DFT results

Ga1 Se4 Ta4 Te4 in F-43m by G₀W₀@r2SCAN => G0W0 band narrowing at the Fermi level (r2SCAN starting point) -8 %, occupied quasiparticle bandwidth from one-shot GW on r2SCAN 0.18 eV, G0W0 quasiparticle weight at the Fermi level (r2SCAN starting point) 0.651
Pd6Cd2B in Fm-3m by r²SCAN => ρ 10.74 g/cc, energy relative to competing phases -88 meV/atom, cohesive energy (E_coh) 4.09 eV per atom, N(EF) 0.28 per eV per atom
Cs1 I3 Zn1 in Cmc21 by r2SCAN+rVV10 => average volume per atom 42 Å^3/atom
Mg1 O4 Sc2 in C2/m, temperature: 300, mass of: Mg, mass: 50.9 by Boltzmann equation in PET-MAD, on a structure that the potential relaxed and DFT didn't, with Mg's mass set to 50.9 => MLIP-BTE ⟨κl⟩ at 300 K with one element assigned a different mass 10.89 W m-1 K-1, κL along the highest-κL direction with one element's mass modified (BTE, MLIP, 300 K) 12.64 W m-1 K-1, smallest principal value of the MLIP-based BTE lattice thermal conductivity tensor at 300 K with the mass of one element artificially altered 8.07 W m-1 K-1, ratio of maximum to minimum directional lattice thermal conductivity at 300 K from the Boltzmann transport equation with a machine learning potential and a modified atomic mass for one element 1.57, MLIP-BTE mean phonon thermal conductivity κph at 300 K with no isotopic disorder and the atomic mass of one element replaced 11.01 W m-1 K-1, MLIP-BTE average phonon linewidth normalized by frequency at 300 K with mass substitution on one element 1.87 %
Ag3 Mg1 Sn1 in P21/m, start: r²SCAN by G₀W₀@r2SCAN => τe at 2 eV (G₀W₀) 15.7 fs, inelastic mean free path of electrons at 2 eV from one-shot GW 13.2 nm, G0W0 quasiparticle lifetime of holes 2 eV below the Fermi level 10.9 fs, G0W0 hole inelastic mean free path at 2 eV 9.0 nm, inelastic mean free path of electrons at 5 eV from one-shot GW 2.84 nm
ordered Zr0.75Ti0.25O2 in I-42m by an optimally tuned hybrid (PBE-based) => short-range HFX fraction αSR (tuned) 24.1 %, spatial spread of the Wannier orbital on which the hybrid functional is tuned 1.12 Å²
P3 Pd4 Pr2 in I-4m2 by r2SCAN with the coupling to phonons => r2SCAN electronic specific heat coefficient γ, including any spin-orbit correction 3.81 mJ/(mol K²)
As4 Be1 Si2 Zn1 in I-42m, temperature: 300, mass of: Si, mass: 72.6 by Boltzmann equation in the hybrid HSE06, with Si's mass set to 72.6 => proportion of lattice thermal conductivity due to interband phonon tunnelling at 300 K (Boltzmann transport, HSE06, modified mass for one element) 0.00 %, HSE06-BTE ratio of four-phonon to total scattering for heat-conducting modes at T = 300 K, with the mass of one atomic species altered 7.0 %, Λ50% of κL accumulation (300 K, BTE, HSE06, one element's mass changed) 383.4 nm, a-axis lattice thermal conductivity at 300 K (BTE, HSE06, atomic mass of one element modified) 37.90 W m-1 K-1, κL along b at 300 K (BTE, HSE06, one element's mass modified) 37.90 W m-1 K-1, lattice thermal conductivity along the c axis at 300 K (BTE, HSE06) with the atomic mass of one element altered 30.17 W m-1 K-1
Sc3 Se4 in C2/m by r2SCAN+rVV10 => bulk modulus B 74 GPa
SrPt2B in P6222 by r²SCAN => magnetic moment 0.0 μB per atom
potassium tritelluride in Pnma by AMSET without the carriers' screening of phonons (r2SCAN's bands fitted to HSE06's, with spin-orbit coupling) => AMSET-calculated hole mobility μh at 600 K 3 cm2/V·s, (S²σ)_max for hole doping (AMSET, T = 600 K) 4.5 μW/(cm K²), AMSET thermopower at 600 K for 10¹⁹ cm⁻³ hole doping 497 μV K⁻¹, maximum p-type thermoelectric figure of merit at 600 K (assumed κL) 0.24, AMSET hole mobility along the second-best axis at 600 K 3 cm2/V·s, polar optical phonon scattering rate of holes in the pure crystal at 600 K 383.3 per ps
In4 S3 in Pnnm by r2SCAN+rVV10 => modulus of elasticity in shear 20 GPa, modulus of elasticity 50 GPa
Ge1 O6 Ti2 in Ibam by r²SCAN => ρ 2.83 g/cc, energy relative to competing phases 119 meV/atom, cohesive energy (E_coh) 6.07 eV per atom
Cd1 Mg1 Se4 Zn2 in I-4 by r2SCAN+rVV10 => magnetic moment 0.0 μB per atom
cubic CaAuBi by the bands' velocities (r2SCAN, with PBEsol's spin-orbit correction) => plasma frequency (r2SCAN, with any SOC correction) 1.54 eV
Na1 O2 V1 in R-3m by r²SCAN => formation energy -2.4 eV per atom
Bi4 Th1 Y3(010) surface in Cmmm by r²SCAN => surface energy γ 0.6 J m⁻²
ThMg in Pm-3m by r²SCAN => color coordinate difference a* − b* 1.6
B2 O6 Pb1 Ti1 in R-3 by r2SCAN with independent particles and HSE06's gap, at long wavelengths => static birefringence Δn (IPA) 0.074, long-wavelength refractive index (IPA) 2.06
Ga1 O3 Sc1 in P63cm by r²SCAN => ρ 4.97 g/cc, energy relative to competing phases -1 meV/atom, cohesive energy (E_coh) 6.05 eV per atom
SrSc2S4 in Pnma, (100) surface by r²SCAN => surface energy γ 0.7 J m⁻²
Si1 Ta1 Ti1 in Fmmm by r2SCAN, for the best-conducting or the mean polarisation (remark: above a zero of ε1 at 1.35 eV that is too damped to count) => first plasmon energy Ep (best-conducting or mean polarisation) 19.67 eV
O4 Rb5 Tb1 in Pmmn by full matrix elements in PBEsol, on HSE06's bands => full-matrix-element electron mobility 34 cm2/V·s
Ag3VO4 in I-42m by r²SCAN => average volume per atom 15 Å^3/atom; vs measured: Ag3VO4 (C2/c): volume = 14.55 Å³/atom (153 K, diffraction)
Al4 As4 Cd1 Se1 in Cm by r2SCAN+rVV10 => ρ 4.21 g/cc, energy relative to competing phases 10 meV/atom, cohesive energy (E_coh) 3.75 eV per atom
bismuth dioxide in C2/c by r2SCAN+rVV10 => highest principal lattice thermal conductivity (LTC) at 300 K from an r2SCAN phonon BTE calculation 6.58 W m-1 K-1
ZnBeSe2 in I-42d by r²SCAN => ρ 4.88 g/cc, energy relative to competing phases 10 meV/atom, cohesive energy (E_coh) 3.47 eV per atom
La2(CN2)3 in C2/m, (100) surface by r²SCAN => surface energy γ 0.4 J m⁻²
CaO3 in Aea2 by r2SCAN, at 300 K with vibrations => mean atomic volume at T = 300 K (r²SCAN, lattice vibrations included) 12.26 Å^3/atom
orthorhombic strontium cerate by GGA-PBEsol => bulk modulus B 122 GPa; vs measured: bulk modulus = 110.1 GPa (orthorhombic perovskite (Pbnm), powder, equation of state)
Cr1 Er1 O6 Te1 in P-31c, temperature: 300, mass of: Er, mass: 45.0 by Boltzmann equation in r2SCAN+U, with Er's mass set to 45 (remark: without scattering by spins) => average lattice thermal conductivity at 300 K (BTE, r2SCAN+U) with the atomic mass of one element changed 14.16 W m-1 K-1, lattice thermal conductivity along the most conductive direction at 300 K from the Boltzmann transport equation (r2SCAN+U, atomic mass of one element changed) 16.07 W m-1 K-1, κ_lat along the lowest-conductivity axis (T = 300 K, BTE, r²SCAN+U, mass of one atomic species changed) 10.34 W m-1 K-1, lattice thermal conductivity anisotropy ratio κ_max/κ_min at 300 K (BTE, r2SCAN+U, one element's mass changed) 1.55, mean lattice thermal conductivity κl at 300 K with all elements monoisotopic and one assigned a different mass (Boltzmann transport, r2SCAN with a Hubbard U) 14.36 W m-1 K-1, a-axis lattice thermal conductivity at 300 K (BTE, r2SCAN+U, atomic mass of one element modified) 16.07 W m-1 K-1
NaHgBr3 in Pnma by r2SCAN+rVV10 => magnetic moment 0.0 μB per atom